Calculated properties

Formula  Space group  Theory  Result  experimental value
monoclinic LiCr2F6  No. 15  the learned potential PET-OMATPES, at its own relaxed structure and not DFT's  V0 (MLIP-relaxed structure) 12.95 A^3/atom; formation energy ΔEf with structures relaxed and evaluated by a machine-learned interatomic potential -2.980 eV atom⁻¹; ML-potential decomposition energy (negative if stable, all structures relaxed with the same potential) 82 meV/atom  -
monoclinic Tm(OH)2Cl  No. 11  PBE  cell volume per atom 12 A^3/atom  volume 11.73 Å³/atom (140 K, diffraction)